{"compound": "orthorhombic Ni5Mn4Mg", "space_group": "Cmmm, orthorhombic", "method": "r2SCAN+rVV10", "volume [Å^3/atom]": 12.1}
{"compound": "orthorhombic CaNa2O2", "space_group": "Pbcn, orthorhombic", "method": "r²SCAN", "ρ_calc [g/cc]": 2.58, "energy above the convex hull of competing phases [meV atom⁻¹]": 138, "atomisation energy per atom [eV/atom]": 3.95}
{"compound": "rhombohedral Mn4ZnO5", "space_group": "R3m, rhombohedral", "method": "r2SCAN+U", "ρ_calc [g/cc]": 4.69, "energy above the convex hull of competing phases [meV atom⁻¹]": 14}
{"compound": "rhombohedral BaNiF4 (barium nickel fluoride)", "space_group": "R3m, rhombohedral", "expt.": "BaNiF4 (Cmc21): volume = 14.59 Å³/atom (296 K, diffraction)", "method": "r²SCAN", "volume [Å^3/atom]": 14.3}
{"compound": "tetragonal FeO (iron(II) oxide)", "space_group": "I4/mmm, tetragonal", "system": "double counting: following, kelvin: 600", "method": "PBEsol+DMFT at 600 K", "magnetic-ion contribution to the states at the poorer edge of the DMFT gap (0 if there is no gap or a wide band sets it) [%]": 0.0}
{"compound": "orthorhombic ZrLi5N3", "space_group": "Imm2, orthorhombic", "method": "r²SCAN", "magnetic moment per atom [μB/atom]": 0.00}
{"compound": "monoclinic TlSbP2S6", "space_group": "P21, monoclinic", "method": "HSEsol", "E_f [eV/atom]": -0.36}
{"compound": "orthorhombic MnNiSb2O8", "space_group": "Imm2, orthorhombic", "method": "r2SCAN+U", "calculated band gap E_g [eV]": 0.70}
{"compound": "trigonal CrNaCs2I6", "space_group": "P-3m1, trigonal", "method": "r2SCAN+rVV10", "volume [Å^3/atom]": 40.5}
{"compound": "monoclinic SnZnCs2S4", "space_group": "C2, monoclinic", "method": "r2SCAN+rVV10", "E_f [eV/atom]": -1.09}
{"compound": "triclinic ZnS2O7 (zinc disulfate)", "space_group": "P-1, triclinic", "method": "r²SCAN", "volume [Å^3/atom]": 13.2}
{"compound": "CsSbTeSe", "space_group": "Pm", "method": "r2SCAN+rVV10", "magnetic moment per atom [μB/atom]": 0.00}
{"compound": "cubic SnZrF6", "space_group": "Fm-3m, cubic", "method": "G₀W₀@r2SCAN (with r2SCAN's spin-orbit coupling added)", "calculated smallest direct gap from G0W0 with spin-orbit coupling [eV]": 7.53, "calculated E_g,dir − E_g (G0W0+SOC) [eV]": 0.00}
{"compound": "triclinic Tl3GeTe3", "space_group": "P-1, triclinic", "system": "no spin", "method": "r2SCAN+rVV10", "volume [Å^3/atom]": 34.6}
{"compound": "monoclinic BaSbO5H3", "space_group": "C2/m, monoclinic", "method": "r2SCAN+rVV10", "calculated smallest direct band-gap energy E_g,dir [eV]": 3.68}
{"compound": "rhombohedral LaTlTe2", "space_group": "R3m, rhombohedral", "method": "HSE06", "calculated band gap E_g [eV]": 1.52}
{"compound": "orthorhombic VI2 (vanadium diiodide)", "space_group": "Pnma, orthorhombic", "method": "PBE+D3", "maximum on-site magnetic moment [μB]": 2.49, "saturation magnetization [T]": 0.00, "energy of the lowest non-ferromagnetic order relative to the ferromagnetic state [meV per magnetic atom]": -1}
{"compound": "monoclinic GaPd2LiO6", "space_group": "C2, monoclinic", "method": "r²SCAN", "magnetic moment per atom [μB/atom]": 0.00}
{"compound": "tetragonal CuEuSeF", "space_group": "P4/nmm, tetragonal", "method": "r²SCAN", "remark": "the magnetic order is undecided", "magnetic moment per atom [μB/atom]": 1.75}
{"compound": "Mn2Rh5CuSb2", "space_group": "R3m", "method": "r²SCAN", "bulk modulus [GPa]": 185}
{"compound": "LaAuGe", "space_group": "P63mc", "method": "r²SCAN", "ρ_calc [g/cc]": 9.46, "energy above the convex hull of competing phases [meV atom⁻¹]": -44, "atomisation energy per atom [eV/atom]": 4.72, "DOS(E_F) [per eV per atom]": 0.19}
{"compound": "monoclinic Al2Ti3Sc3Ge2", "space_group": "P21/m, monoclinic", "method": "PBE", "calculated band gap E_g [eV]": 0.00}
{"compound": "monoclinic PdLi2Cl4", "space_group": "C2/m, monoclinic", "method": "HSEsol", "calculated smallest direct band-gap energy E_g,dir [eV]": 2.90, "ρ_calc [g/cc]": 3.13, "energy above the convex hull of competing phases [meV atom⁻¹]": 23}
{"compound": "LuGaO3", "space_group": "P63/mmc", "system": "gap: HSE06, wavelength: 589, thickness: 500", "method": "r2SCAN with independent particles and HSE06's gap, at 589 nm", "real part of the refractive index at 589 nm (provided the direct gap exceeds the photon energy)": 1.96, "Δn at 589 nm (for hν < direct E_g)": 0.025}
{"compound": "tetragonal GaNb6Zr3", "space_group": "P4mm, tetragonal", "method": "PBE", "elastic shear modulus [GPa]": 14, "elastic modulus [GPa]": 40}
{"compound": "PtZnGa", "space_group": "F-43m", "method": "r²SCAN", "bulk modulus [GPa]": 129}
{"compound": "monoclinic AlLuSe3", "space_group": "P21/m, monoclinic", "method": "r2SCAN+rVV10", "ρ_calc [g/cc]": 5.36, "energy above the convex hull of competing phases [meV atom⁻¹]": 44, "atomisation energy per atom [eV/atom]": 4.79}
{"compound": "tetragonal HgMgSiS4", "space_group": "I-4, tetragonal", "method": "DD-RSH-CAM with spin-orbit coupling", "calculated bandgap difference (lowest direct − fundamental, DD-RSH-CAM) [eV]": 0.44}
{"compound": "tetragonal Be4RbAs3", "space_group": "P4/mmm, tetragonal", "method": "r²SCAN", "calculated band gap E_g [eV]": 0.85}
{"compound": "monoclinic IrRbF8", "space_group": "C2, monoclinic", "method": "r²SCAN", "calculated band gap E_g [eV]": 0.23}
{"compound": "Na4FeO4", "space_group": "P-1", "method": "r²SCAN", "calculated smallest direct band-gap energy E_g,dir [eV]": 1.12}
{"compound": "monoclinic HoKRb2F6", "space_group": "P21/c, monoclinic", "method": "r2SCAN+rVV10", "elastic shear modulus [GPa]": 13, "elastic modulus [GPa]": 36}